crystal  symmetry  system  method  calculated band-gap energy [eV]  observed
magnesium metagermanate  C2/m  +1.5% [100] uniaxial strain  GLLB-SC  5.35  unstrained MgGeO3 (Pbca): optical gap = 5.68 eV (polycrystal, 295 K, diffuse reflectance)